DFT results

When C15 SrIr2 (+1% (001) biaxial strain) is calculated with SCAN, the theoretical E_g is 0.0 eV. Experimentally, unstrained SrIr2 (Laves, Fd-3m) has a band gap of 0 eV (a metal, no gap). We ran SevenNet-0 (machine-learned potential) on WZn3 [Pm-3m] and found that its longitudinal sound speed in the polycrystalline material is 4.165 km s⁻¹, its transverse wave speed c_T in a polycrystalline solid is 1.812 km s⁻¹ and its Debye temperature derived from elastic moduli is 250.0 K. We ran MACE-MPA-0 (machine-learned potential) on CsCl-type LiPd [Pm-3m] and found that its longitudinal sound speed in the polycrystalline material is 3.839 km s⁻¹, its transverse wave speed c_T in a polycrystalline solid is 2.111 km s⁻¹ and its Debye temperature derived from elastic moduli is 294.4 K. We ran PBEsol on CuAu-I-type GaAs0.5Sb0.5 (+2.4% (001) biaxial strain) and found that its volume per atom is 26 Å³/atom. We ran PBE on KSrCl3 [P4/mbm] and found that its volume per atom is 34 Å³/atom. We ran PBE on defect stannite ZnIn2Se4 and found that its theoretical E_g is 0.8 eV. Experimentally, ZnIn2Se4 (I-42m) has a band gap of 1.82 eV (film, 293 K, optical absorption). When CoGa2 [P4/mmm] is calculated with PBEsol, the volume per atom is 14 Å³/atom. When AuB3O6 [C2] is calculated with MACE-MPA-0 (machine-learned potential), the enthalpy of formation is -1.9 eV per atom. We ran PBE on Al2TeO6 [P42/mnm] and found that its enthalpy of formation is -2.1 eV per atom. When marcasite-type NiSb2 (-1.2% (001) biaxial strain) is calculated with PBE, the a is 5.158 Å, the b lattice parameter is 6.293 Å, the lattice constant c is 3.935 Å, the density is 7.857 g/cm3, the mean distance to the closest neighbouring atom is 2.532 Å and the shortest Ni–neighbor distance in the first coordination shell is 2.532 Å. In the lab, NiSb2 (Pnnm) shows a = 5.184, b = 6.318, c = 3.481 Å (diffraction, on the paper's own axes). In the lab, unstrained NiSb2 (nisbite, Pnnm) shows a density of 8 g/cm³ (calculated from X-ray cell). When Co2Ni3Cu3 [P4mm] is calculated with SevenNet-0 (machine-learned potential), the C44 is 64.98 GPa, the ν_H is 0.371, the longitudinal sound speed in the polycrystalline material is 5.203 km s⁻¹, the transverse wave speed c_T in a polycrystalline solid is 2.353 km s⁻¹ and the Debye temperature derived from elastic moduli is 353.6 K. When ScTaCl8 [P2] (+2.25% shear strain between [010] and [100]) is calculated with r2SCANh, the theoretical E_g is 3.0 eV. We ran RPBE on Ni2HgGe [Fm-3m] and found that its density of electronic states g(E) within roughly 0.2 eV on either side of the Fermi level is 0.571 states/eV per atom and its Fermi-surface average of v_F is 5.049 10⁵ m/s. When cubic SrZrO3 [Pm-3m] is calculated with MACE-MPA-0+D3(BJ) (machine-learned potential), the lowest zone-center optical phonon frequency (negative if imaginary) is -77.78 cm^-1. We ran EAM (force field) on Fe7W [Im-3m] and found that its longitudinal sound speed in the polycrystalline material is 5.776 km s⁻¹, its transverse wave speed c_T in a polycrystalline solid is 3.072 km s⁻¹ and its Debye temperature derived from elastic moduli is 445.3 K. When ordered Mg0.5Hg0.5Se0.5Te0.5 [Pmm2] (in the CdHgSeTe lattice) is calculated with PBE, the Debye temperature derived from elastic moduli is 165.5 K. We ran HSE06 on CaPbZr2O6 [P4/mmm] and found that its theoretical E_g is 4.0 eV. We ran PBEsol on MnCoSeTe [P3m1] (uniaxial strain ε = +1.5% along [0001]) and found that its mean strain normal to the load axis is -0.618 %. We ran PBE+D3(BJ) on ordered Hf0.75Zr0.25SSe [P3m1] (+0.8% (0001) biaxial strain) and found that its m_e* is 0.54 m0. We ran PBEsol on PdMn [Pm-3m] (on the lattice of HgMn) and found that its density of electronic states g(E) within roughly 0.4 eV on either side of the Fermi level is 0.601 states/eV per atom and its maximum site-projected spin moment is 4.058 μB. When unstrained PdMn (CuAuI type, P4/mmm) is measured, the ordered moment is 4.4 μB (for Mn, 298 K, neutron diffraction). We ran PBE on ZrSiGe2 [R3m] and found that its volume per atom is 25 Å³/atom. When GeSi2 [Imm2] (under 2 GPa) is calculated with PBE, the theoretical E_g is 0.5 eV. We ran PET-MAD-S 1.6 (machine-learned potential) on Y3PbC [Pm-3m] (in the La3PbC lattice) and found that its polycrystalline shear modulus in the Voigt-Reuss-Hill approximation is 41.05 GPa, its E_Hill is 91.61 GPa, its C11 is 87.74 GPa, its C12 is 15.73 GPa, its C44 is 44.82 GPa and its ν_H is 0.116. When ordered Hf0.5Zr0.5O2 [P-4m2] (+3.38% shear deformation between [110] and [001]) is calculated with HSE06@PBE, the theoretical E_g is 6.3 eV. We ran GFN1-xTB (tight binding) on CuPt-ordered Ga0.5Al0.5As (+1% (0001) biaxial strain) and found that its volume per atom is 23 Å³/atom. When GaBAsSb [R3m] is calculated with optB86b-vdW, the enthalpy of formation is 0.1 eV per atom. We ran PBE+D3(BJ) on ordered ZrS1.5Se0.5 [P3m1] and found that its hole effective mass (harmonic mean over directions) is 0.303 m0. We ran LDA on CoFe [C2/c] (remark: doubtful: it includes the strain energy of another functional's geometry) and found that its energy per atom referenced to the P21/m atomic arrangement is -21.94 meV/atom. We ran PBE+D3 on TlAsO4 [I-4] and found that its theoretical lowest direct bandgap is 2.142 eV. We ran r2SCAN on Ag2Cu2Al3 [I4mm] (-0.5% biaxial strain in the (001) plane) and found that its relative change in the (001) interplanar spacing is 0.654 %. When Co2PtNiSi4 [Pm] is calculated with MACE-MPA-0 (machine-learned potential), the volume per atom is 13 Å³/atom. When Li3AlAs2Mo2O14 [P-1] is calculated with r2SCAN, the theoretical lowest direct bandgap is 3.309 eV.